Calculated properties

[GGA-PBE] La2In3Sn3 (space group Pmmm): V/N = 27.7 Å³/atom
[r²SCAN] Sn2Cd2Ba (space group I4/mmm): V/N = 29.7 Å³/atom
[r²SCAN] PdScLu (space group Pnma): V/N = 21.9 Å³/atom
[r²SCAN] Be11Ni4Co5 (space group P4/mmm): V/N = 8.5 Å³/atom
[r²SCAN] Ir3Os3Th2Si4 (space group P6/mmm), spin-restricted: V/N = 16.6 Å³/atom
[r²SCAN+rVV10] Fe2CsAs2 (space group I4/mmm): V/N = 23.7 Å³/atom
[r²SCAN] Mn2BC2 (space group I4/mmm): V/N = 13.1 Å³/atom
[r²SCAN+rVV10] AuCaSb (space group P6_3mc): V/N = 24.4 Å³/atom [experimental value: AuCaSb (P63/mmc): volume = 23.85 Å³/atom (diffraction)]
[r²SCAN+rVV10] Rb2PdSe6 (space group P-4): V/N = 30.2 Å³/atom
[r²SCAN] Na2NiFeO4 (space group P2/m): V/N = 10.0 Å³/atom
[r²SCAN] AlB2-type CaSi2: V/N = 20.4 Å³/atom [experimental value: CaSi2 (P-3m1): volume = 22.25 Å³/atom (diffraction)]
[vdW-DF-cx] SnRhTlBr6 (space group P3): V/N = 28.9 Å³/atom
[r²SCAN+rVV10] SnInTe (space group P4/nmm): V/N = 29.9 Å³/atom
[r²SCAN+rVV10] HBO2 (space group P4_1): V/N = 6.6 Å³/atom [experimental value: HBO2 (P21/c): volume = 8.87 Å³/atom (diffraction)]
[r²SCAN] Al2SiO4F2 (space group Fdd2): V/N = 9.8 Å³/atom [experimental value: Al2SiO4F2 (Pnma): volume = 9.57 Å³/atom (298 K, diffraction)]
[r²SCAN] RbNa(NO3)2 (space group P-6m2): V/N = 15.4 Å³/atom
[r²SCAN] LuKSe2 (space group Fd-3m): V/N = 27.5 Å³/atom
[GGA-PBE] Be4CdS5 (space group I-4): V/N = 16.3 Å³/atom
[r²SCAN] Li2Ba2LaN3 (space group P3m1): V/N = 20.7 Å³/atom
[r²SCAN] Hf3V2Pt3C (space group P63/mcm): V/N = 15.6 Å³/atom
[r²SCAN+rVV10] RhCs2OCl5 (space group Cmcm): V/N = 27.3 Å³/atom
[r²SCAN+rVV10] PdK2I6 (space group I4/m): V/N = 36.5 Å³/atom
[GGA-PBE] RhV3B4 (space group Pmmm): V/N = 9.3 Å³/atom
[r²SCAN+rVV10] Pb3Ba (space group Pm-3m), spin-restricted: V/N = 32.5 Å³/atom